Ga4P2AsSb (space group R3m, no. 160) | MACE-MPA-0 (machine-learned potential) | elastic modulus C44: 30.96 GPa
Pt3SSe5 (space group P3m1), neutral Pt vacancy (site 3 of 3), 36-atom cell | r²SCAN | mean density of states in a window of roughly ±0.4 eV centred on EF: 0.312 states/eV per atom
MnNiTe2 (space group P-3m1, no. 164), (10-10) face, 14.1 Å film | WC | total magnetic moment per atom: 0.9 μ_B/atom
scheelite-type lutetium vanadate, (001) face, 11.0 Å film | GGA-PBE | calculated minimum vertical band gap: 2.519 eV; vs measured: bulk LuVO4 (I41/amd): band gap = 3.79 eV (normal-incidence reflectance maximum)
TiPdSi2 (space group P21/m) | MS2 | mean density of states in a window of roughly ±0.2 eV centred on EF: 0.301 states/eV per atom
Sc2GaAlO6 (space group R3, no. 146), point defect Ge_Ga, 1 in 4 | GGA-PBE | substitutional energy: 2.3 eV
TiMo3N2 (space group Imm2, no. 44), (100) face, 6.4 Å film | GGA-PBE | mean density of states in a window of roughly ±0.2 eV centred on EF: 0.791 states/eV per atom
KCuNb2O6 (space group R32, no. 155), point defect V_Cu⁰, 40-atom cell, from the pure elements | GGA-PBE | defect formation enthalpy ΔHf: -0.8 eV
Sb4SeSTe4 (space group P1, no. 1), point defect As_Te (site 1 of 4), 1 in 12 | r²SCAN | substitutional energy: 0.6 eV
ZrGa2-type TiAl2, (010) face, 18.1 Å film | GGA-PBEsol | mean density of states in a window of roughly ±0.2 eV centred on EF: 0.460 states/eV per atom
In3Ga2As5 (space group Cm, no. 8), (010) face, 8.5 Å film | PBE+D3(BJ) | VBM depth below vacuum: 4.8 eV
η2-AlCu (space group C2/m), (100) surface, 10.9 Å film | r²SCAN | WF: 4.1 eV
zircon-type yttrium orthoarsenate (space group I41/amd, no. 141), (110) face, 10.0 Å film | HSE06@PBE | calculated Eg: 5.5 eV
TiC (titanium(IV) carbide) (space group R-3m, no. 166), point defect C_i⁰, under +3% of biaxial strain in the (111) plane, 32-atom cell, C-rich | PET-MAD-S 1.6 (machine-learned potential) | defect formation enthalpy ΔHf: 2.3 eV
β-tin Si (space group I41/amd), (001) surface, 16.5 Å film | r²SCAN (remark: doubtful: it includes the strain energy of another functional's geometry) | γ_surf: 1.0 J m⁻²; vs measured: Si (Fd-3m): surface energy = 1.23 J/m² ({111} implied)
Hf3TiC2N2 (space group P4mm, no. 99), point defect V_N⁰ (next to 2 Hf and 4 Ti), 32-atom cell, from the pure elements | r2SCAN+SOC (remark: doubtful: it includes the strain energy of another functional's geometry) | defect formation enthalpy ΔHf: 3.1 eV
Si2GeC (space group P-4m2, no. 115) | GGA-PBEsol | mean density of states in a window of roughly ±0.4 eV centred on EF: 0.202 states/eV per atom
Sc3InN4 (space group R-3m, no. 166) | PBE0 | calculated largest gap near EF: 2.415 eV | calculated highest occupied to lowest unoccupied eigenvalue gap: 2.415 eV
Ge3Si3N8 (space group P-6, no. 174), point defect C_N (next to 3 Si), 12.5% C | RPBE (remark: doubtful) | M_tot per cell: 0.111 μ_B | largest atomic spin magnetic moment: 0.043 μ_B
ScNbSi2 (space group Pmc21, no. 26), point defect V_Si⁰ (next to 4 Nb, 3 Sc and 2 Si), 32-atom cell, from the pure elements | GGA-PBE | defect formation enthalpy ΔHf: 2.3 eV
Ga3AsSb2 (space group P3m1, no. 156), point defect V_Sb⁰ (site 1 of 2), 24-atom cell, from the pure elements | GGA-PBE | defect formation enthalpy ΔHf: 2.4 eV
MoCo2 (space group I41/amd, no. 141), point defect Ta_Mo, under -1.2% of biaxial strain in the (001) plane, 1 in 8 | GGA-PBEsol | mean density of states in a window of roughly ±0.4 eV centred on EF: 1.566 states/eV per atom | spin polarization ratio near the Fermi energy: -11.46 % | M_tot per cell: 7.326 μ_B | largest atomic spin magnetic moment: 0.433 μ_B
zinc-blende gallium mononitride | PBE0@PBE | calculated Eg: 3.7 eV; vs measured: band gap = 3.23 eV (β, 300 K, direct)
MoSeTe (space group Pmn21, no. 31) | r2SCAN+D3(BJ) | volume: 24 Å³/atom
YSc2In2N5 (space group C2/m, no. 12), (110) face, 9.4 Å film | rev-vdW-DF2 | γ_surf: 2.1 J m⁻²
ZrTiGeSi3 (space group C2, no. 5), (100) face, 8.7 Å film | GGA-PBE | nearest-neighbor distance averaged over all atoms: 2.544 Å | film thickness t from the outermost nuclear positions: 6.890 Å | shortest interatomic contact: 2.415 Å
TaNbP2 (space group Imm2, no. 44), (010) face, 8.3 Å film | HSE (remark: doubtful: the k-mesh, or the interpolation on it, may be too coarse) | WF: 4.8 eV
zinc-blende gallium bismide, (110) face, 11.2 Å film | r²SCAN | conduction band minimum below the vacuum level: 4.0 eV
Mg3B2S6 (space group Pnnm, no. 58) | GGA-PBE | formation energy from the elements: -0.9 eV atom⁻¹
gamma-pentatantalum trisilicide, point defect V_Ta⁰ (8-fold site), 32-atom cell, Ta-rich | GGA-PBEsol | defect formation enthalpy ΔHf: 1.9 eV
CrTe, (10-10) film, about 10 Å thick, with Se for the outermost Te | GGA-PBEsol | WF: 4.6 eV
HfWVIrO8 (space group Pmmm, no. 47) | GGA-PBEsol | total magnetic moment per atom: 0.2 μ_B/atom